Calculations on orthorhombic AgHSe in Aem2 (+1% biaxial strain in the (100) plane) with r2SCAN+D3(BJ) yield an atomic volume of 20.2 Å³/atom.

With HSE06, we obtain for orthorhombic Al$_2$InB$_2$N$_5$ in Imm2 (+3% uniaxial strain along [001]) an atomic volume of 9.2 Å³/atom.

With r2SCAN, we obtain for trigonal Ta$_2$Nb$_2$CN$_3$ in P3m1 an atomic volume of 11.0 Å³/atom.

Calculations on monoclinic ThLi$_2$Cs$_2$O$_4$ in C2/m with r2SCAN0 yield an atomic volume of 17.3 Å³/atom.

With PET-MAD-S 1.6+D3(BJ) (machine-learned potential), we obtain for α-LiIO$_3$ (at 2.5 GPa) an atomic volume of 12.1 Å³/atom. Experiment gives LiIO3 (P63) at ambient pressure a volume of 13.44 Å³/atom (diffraction).

Calculations on monoclinic ordered SiTe$_{1.5}$S$_{0.5}$ in C2 with r2SCAN yield an atomic volume of 31.7 Å³/atom.

With revPBE0, we obtain for rhombohedral ordered SnS$_{0.25}$Se$_{0.25}$Te$_{0.5}$ in R3m an atomic volume of 30.4 Å³/atom.

With r2SCAN, we obtain for CuTlGeS4 in I-4 an atomic volume of 23.1 Å³/atom.

Calculations on monoclinic ordered In$_{2.5}$Ga$_{0.5}$AsBi$_2$ in C2 with vdW-DF2 yield an atomic volume of 38.9 Å³/atom.

Calculations on orthorhombic ordered AlP$_{0.5}$Sb$_{0.5}$ in Pmc2$_1$ (-0.5% biaxial strain in the (001) plane) with PBEsol yield an atomic volume of 24.3 Å³/atom.

With r2SCAN+rVV10, we obtain for trigonal Li$_2$GeF$_6$ in P-31m an atomic volume of 9.5 Å³/atom. Measurements on Li2GeF6 (P321) find a volume of 10.48 Å³/atom (diffraction).

Calculations on ScInSe2 in P63/mmc (+1% biaxial strain in the (0001) plane) with B1WC yield an atomic volume of 24.6 Å³/atom.

Calculations on trigonal Mo$_3$NbTa$_2$C$_3$ in P3m1 with PET-OMat-S (machine-learned potential) yield an atomic volume of 13.3 Å³/atom.

With PET-MAD-S 1.6 (machine-learned potential), we obtain for In3Al5P6As2 in R3m an atomic volume of 23.0 Å³/atom.

Calculations on Mo2RhAl9 in P312 with r2SCAN yield an atomic volume of 14.9 Å³/atom.

With MACE-MPA-0 (machine-learned potential), we obtain for CaS in P63/mmc (+1% uniaxial strain along [11-20]) an atomic volume of 23.9 Å³/atom. As measured, unstrained CaS (Fm-3m) has a volume of 23.03 Å³/atom (diffraction).

Calculations on tetragonal ordered Hf$_{0.5}$Zr$_{1.5}$Pt in P4mm with PBEsol yield an atomic volume of 19.2 Å³/atom.

Calculations on PdMn7 in Fm-3m (-3% biaxial strain in the (001) plane) with LDA (remark: doubtful) yield an atomic volume of 10.4 Å³/atom.

Calculations on rhombohedral LuLaO$_3$ in R-3 with GAM yield an atomic volume of 16.3 Å³/atom.

Calculations on tetragonal Ag$_3$Sc$_2$ in I4/mmm with PBEsol yield an atomic volume of 18.6 Å³/atom.

Calculations on Na2Li2CaP2 in R-3m with PBEsol yield an atomic volume of 19.2 Å³/atom.

With GFN1-xTB (tight binding), we obtain for rock-salt GaN (-1% uniaxial strain along [001]) an atomic volume of 10.9 Å³/atom. When unstrained GaN (P63mc) is measured, the volume is 11.52 Å³/atom (diffraction).

With AM05, we obtain for monoclinic ordered AlSiAs$_{0.5}$P$_{0.5}$ in Cm an atomic volume of 21.3 Å³/atom.

With r2SCAN, we obtain for Ba2SrIn2As4 in C2/m an atomic volume of 30.4 Å³/atom.

Calculations on monoclinic ordered Mg$_{0.25}$Cd$_{0.5}$Hg$_{0.25}$S$_{0.25}$Se$_{0.75}$ in Pm with B3PW91 yield an atomic volume of 27.7 Å³/atom.

Calculations on C40 TaSi$_2$ with r2SCAN yield an atomic volume of 14.4 Å³/atom. In the lab, it shows a volume of 14.47 Å³/atom (diffraction).

With PET-OMat-S (machine-learned potential), we obtain for orthorhombic SnS in Pnma (+2% biaxial strain in the (100) plane) an atomic volume of 26.3 Å³/atom. Experiment gives unstrained SnS (Pnma) a volume of 24.54 Å³/atom (diffraction).

With r2SCAN+D3(BJ)-ATM, we obtain for ZrHfAlC in P-3m1 an atomic volume of 16.8 Å³/atom.

Calculations on ScRh2Si2 in I4/mmm with r2SCAN yield an atomic volume of 15.4 Å³/atom.

With mBEEF, we obtain for CaLaAu2 in Fm-3m an atomic volume of 25.2 Å³/atom.

Calculations on tetragonal Co$_2$LaGe$_2$ in I4/mmm with PBEsol yield an atomic volume of 16.5 Å³/atom.

Calculations on rock-salt ScS in Fm-3m with PET-OMAD-S (machine-learned potential) yield an atomic volume of 17.0 Å³/atom. Experiment gives ScS (Fm-3m) a volume of 17.23 Å³/atom (diffraction).